Calculated properties

Q: What does GGA-PBE give for the cubic GaP(110) surface (9.7 Å thick film)?
A: The ionization potential (IP) is 5.33 eV.
In the lab, the (110) surface of GaP (F-43m) shows an ionisation energy of 6.01 eV ((110) face).

Task: estimate the optB88-vdW result for the TiTaC(112̄0) surface (P3m1) (6.1 Å thick film).
Answer: average DOS within approximately ±0.2 eV of the Fermi level 0.805 states/eV per atom

Task: estimate the r2SCAN+rVV10 result for Sc₂O₃ (R3̄c).
Answer: atomic volume 11.6 A^3/atom
Experimentally, Sc2O3 (Ia-3) has a volume of 11.89 Å³/atom (296 K, diffraction).

Task: estimate the r²SCAN result for the BSbO₄(110) surface (I4₁/amd) (4.4 Å thick film).
Answer: EA 6.32 eV

Task: estimate the GGA-PBE result for the Ge₅Si₂C(112̄0) surface (P3m1) (9.4 Å thick film).
Answer: ionization potential (IP) 4.48 eV

Q: What does GGA-PBE give for the TiPtSi₂(100) surface (Pmn2₁) (6.1 Å thick film)?
A: The average DOS within approximately ±0.2 eV of the Fermi level is 0.624 states/eV per atom.

Task: estimate the r²SCAN result for the InAgTe₂(100) surface (P4̄2₁m) (3.7 Å thick film).
Answer: computed smallest valence-to-conduction band gap at the same k-point 0.951 eV
Experimentally, bulk InAgTe2 (I-42d) has a smallest direct gap of 1.12 eV (300 K, absorption).

Task: estimate the GGA-PBE result for the (100) surface of NaAlGe (P4/nmm) (10.5 Å film).
Answer: electron work function 3.51 eV

Task: estimate the GGA-PBE result for Fe2Co2PtNi (P4/mmm).
Answer: formation enthalpy -0.02 eV atom⁻¹

Q: What does GGA-PBEsol give for the PdNi(101̄0) surface (R3̄m) (5.4 Å thick film)?
A: The specific surface energy is 2.07 J m⁻².

Q: What does GGA-PBE give for CSi₂ (C2/m)?
A: The smallest interatomic separation is 1.566 angstrom.

Task: estimate the DFT-LDA result for the ZrS₂(100) surface (Pca2₁) (12.8 Å thick film).
Answer: ionization potential (IP) 4.54 eV
In experiments on ZrS2 (P-3m1), the ionisation energy is 6.9 eV (single crystal, (001) face, photoemission threshold).